First-principles data

Formula  Symmetry  System  observed  Method  Remark  Calculated smallest valence-to-conduction band gap at the same k-point [eV]
Bi5SbSe2Te7  #156  +1% isotropic strain within the (0001) plane  -  LDA  doubtful: the gap is so narrow that the bands may be crossed or inverted  0.055
Y2InAlN4  #10  -  -  PBE0  -  3.409
In5AlP6  #115  -  -  GW (G₀W₀@PBEsol)  -  1.514
ScCu2GaO4  P-3m1  +3% biaxial strain in the (0001) plane  -  PBEsol  -  1.250
CuI  -  nanosheet, uniaxially strained in-plane by -3%, normal to a shortest lattice vector  -  HSEsol  -  3.284
MgGeN2  #14  +2% isotropic strain within the (010) plane  MgGeN2 (Pna21): band gap 4.28 eV (film, optical transmittance)  RPBE  -  1.992
CaBaSn2O6  #123  with the lattice vectors of CaBaTi2O6  -  r2SCAN  -  4.099
ordered Mg0.75Zn0.25O  #221  +1% isotropic strain within the (001) plane  -  HSE06@PBE  -  4.732
K2CuSb  #63  -1% isotropic strain within the (001) plane  -  PBE0  -  2.627
karrooite (MgTi2O5)  -  +1.5% isotropic strain within the (001) plane  unstrained MgTi2O5 (pseudobrookite, Cmcm): band gap 3.4 eV  GFN1-xTB (tight binding)  -  1.752
KSnP  #186  with the lattice vectors of KSnAs  -  HSE06@PBE  -  0.801
HgZnSSe  #25  with the lattice vectors of CdZnSSe  -  PBE0@PBE  -  1.633
SnGeSi2O8  #6  (100) biaxial strain, ε∥ = -2.25%, ε⊥ = 0  -  PBEsol  -  2.854
BN  #42  -  BN (hexagonal (layered), P63/mmc): smallest direct gap 6.42 eV (film, 300 K, photocurrent excitation spectroscopy)  GW (G₀W₀@PBE)  -  6.220
BaCaTi2O6  #25  -  -  r2SCAN  -  2.786
wurtzite GaN  P63mc  on the lattice of AlN  unstrained GaN (wurtzite, P63mc): band gap 3.51 eV (2 K)  GW (G₀W₀@PBEsol)  -  3.785
ZnSiN2  #156  (11-20) biaxial strain, ε∥ = +3%, ε⊥ = 0  -  HSE06@PBE  -  1.667
SnZnO2  #99  at 6 GPa  -  PBE+D3(BJ)  -  1.249
NbN  #109  -0.75% isotropic strain within the (001) plane  -  PBEsol  -  0.689
MgCdW2O8  P2  -  -  HSE06@PBE  -  4.955
SnGeSSe  #26  uniaxial strain ε = +1.5% along [001]  -  HSE06  -  1.544
ordered WS0.75Se1.25  #156  +2% isotropic strain within the (0001) plane  -  GFN1-xTB (tight binding)  -  1.262
GeZrO4  #115  -  -  HSE06@PBE  -  2.571
In6TeSSe4  Cm  -3.6% biaxial strain in the (001) plane, other dimensions held  -  optB88-vdW  -  0.797